First-principles data

crystal  space group  system  functional  remark  result  measured
sodium hexafluoroarsenate  Fm-3m, No. 225  (001)-oriented surface, film 12.1 angstroms in thickness  PBEsol  -  calculated band gap 5.09 eV  -
Sb2Se2Te  R-3m, No. 166  -  SevenNet-0+D3(BJ) (machine-learned potential)  -  volume 27.8 Å³/atom  Sb2Se2Te (R3m): volume 28.79 Å³/atom (diffraction)
ZnSnPAs  Cc, No. 9  -  PBE  -  calculated band gap 0.21 eV  -
beta-silicon nitride  P6_3/m, No. 176  neutral point defect V_N (site 2 of 2), cell size N_atoms = 42  PBE  -  net spin moment of the cell 1 μB; largest spin moment on one atom 0.050 μB  -
SnGeTi2O8  P3  -  r2SCAN  doubtful  hole mass (harmonic mean over directions) 3.402 m_e  -
InGa3AlN5  Cm  neutral Ga vacancy (site 3 of 3), 30-atom cell  HSE06@PBE  -  calculated widest gap near the Fermi level 0.662 eV; calculated gap between filled and empty levels 0.560 eV; net spin moment of the cell 3 μB; largest spin moment on one atom 0.244 μB  -
HfZr2SeS5  -  sheet  PBEsol  doubtful: the cell and its end members may not have kept one structure  energy of mixing from Hf3SeS5 and Zr3SeS5 as such sheets 0.397 meV/atom  -
FePdSn3Pb  C2  -  PBEsol  -  volume 20.1 Å³/atom  -
Li2CrF6  P4_2/mnm, No. 136  (100)-oriented surface, film 4.6 angstroms in thickness  PBEsol  -  surface energy 0.84 J/m2  -
wurtzite GaAs  P63mc  (10-10) surface, 10.4 Å film  PBE+D3(BJ)  -  calculated smallest direct gap 0.983 eV  bulk GaAs (sphalerite, F-43m): band gap 1.42 eV (298 K)
Ti4Ta2NbMoC8  Pm, No. 6  -  r2SCAN  -  formation energy -0.81 eV/atom  -
MoSeTe  Pnma, No. 62  free-standing 2D crystal, 2L  PBE+D3(BJ)  -  cleavage energy 0.63 J/m2  -
Y2GaVO7  Cm  neutral O vacancy (site 1 of 5), 33-atom cell  PBEsol  -  largest shift of a host atom 0.267 Å  -
3R-NbSe2  R3m  sheet, 2 layers  PBE+D3(BJ)  -  mean distance to the nearest neighbour 2.597 Å; height between the outermost atoms 9.621 Å; mean spacing of the layers 6.247 Å  -
Cd3S2Se  P3m1, No. 156  (11-20)-oriented surface, film 8.5 angstroms in thickness  LDA  -  ionization potential 6.12 eV  -
TaMoS4  P-6m2, No. 187  point defect Cl_S (next to 3 Mo), dopant: Cl, 25%  LDA  -  density of states within about 0.4 eV of the Fermi level 0.679 states/eV per atom  -
potassium iodide  Immm, No. 71  point defect S_I, doped at 1 in 16, biaxially strained by -2.25% in the (110) plane  r²SCAN0  -  calculated gap between filled and empty levels 3.146 eV; net spin moment of the cell 1 μB; largest spin moment on one atom 0.514 μB  -
Hf3ZrCN3  Pmm2  -  PBEsol  -  density of states within about 0.4 eV of the Fermi level 0.287 states/eV per atom  -
NaFeF3  Cmcm  neutral Li interstitial, 30-atom cell  PBE  -  largest shift of a host atom 0.191 Å  -
Al3Co  Pm-3m  -  PBEsol  -  volume 13.4 Å³/atom  -
InGaSb2  P3m1  (11-20) surface, 6.7 Å film  LDA  -  surface energy 0.50 J/m2  -
Al8As7P  P3m1  -  PBE+D3(BJ)  -  electron effective mass 0.30 m_e  -
zirconium monochloride  R-3m, No. 166  free-standing 2D crystal, number of layers: 1  LDA  -  work function 4.10 eV  -
B2GaAl2P5  R3m, No. 160  -  PET-MAD-S 1.6 (machine-learned potential)  -  volume 16.8 Å³/atom  -
Ta3Nb3C2N4  Cm, No. 8  -  r2SCAN  doubtful: it includes the strain energy of another functional's geometry  formation energy -1.05 eV/atom  -
Sn3GeSSe7  Pm, No. 6  -  PBE+D3(BJ)  -  mean spacing of the layers 5.971 Å  -
Ge2HfSiN4O2  P1, No. 1  -  PBEsol  -  electron effective mass 0.44 m_e  -
AlPS2Se2  P-4, No. 81  neutral point defect V_P, cell size N_atoms = 24  r²SCAN+rVV10  doubtful  net spin moment of the cell 0.999 μB  -
1T-tantalum disulfide  -  free-standing 2D crystal, 3L  r²SCAN+rVV10  -  density of states within about 0.2 eV of the Fermi level 0.466 states/eV per atom  -
fcc lanthanum  Fm-3m, No. 225  point defect Y_La, 1/27 substitution  r2SCAN  doubtful: the cells may differ in a second way, such as a distortion that only some of them made, so their differences needn't come from the stated change  lattice constant a 5.280 Å; mean distance from the doped site to its 12 nearest neighbours 3.790 Å; change in volume per atom 0.295 %  -
β-germanium nitride  -  (0001)-oriented surface, film 7.8 angstroms in thickness  PBE+D3  -  electron affinity 5.17 eV  -
zincblende mercury telluride  -  (110)-oriented surface, film 9.4 angstroms in thickness  PBE  -  ionization potential 4.99 eV  HgTe (F-43m): ionisation energy 5.5 eV (photoelectric threshold)